MnBi (P63/mmc): theory against experiment

Formation energy: calculated: MACE-MPA-0 (machine-learned potential) 0.149 eV/atom; PBE 0.213 eV/atom; WC 0.279 eV/atom; SevenNet-0 (machine-learned potential) 0.2 eV/atom | measured: -4.7 kcal/mol, or -0.102 eV/atom (formation enthalpy, 298 K); -20.1 kJ/mol, or -0.104 eV/atom (formation enthalpy, NiAs type, 298 K); -19.61 kJ/mol, or -0.1016 eV/atom (formation enthalpy, powder)
Lattice constant c: calculated: PBE 5.731 Å; LDA 5.502 Å; PBEsol 5.631 Å | measured: 6.08 Å (NiAs type); 6.1 Å (NiAs type)
Volume: calculated: MACE-MPA-0 (machine-learned potential) 22.64 Å³/atom; AM05 21.74 Å³/atom; rVV10 23.69 Å³/atom; revTPSS 22.18 Å³/atom; PBE 23.01 Å³/atom; LDA 20.55 Å³/atom; r2SCAN 24.35 Å³/atom; SevenNet-0 (machine-learned potential) 23.19 Å³/atom; PBEsol 21.75 Å³/atom; WC 22.46 Å³/atom; SevenNet-l3i5 (machine-learned potential) 23.31 Å³/atom; PET-OMat-S (machine-learned potential) 23.16 Å³/atom | measured: 24.50 Å³/atom (diffraction)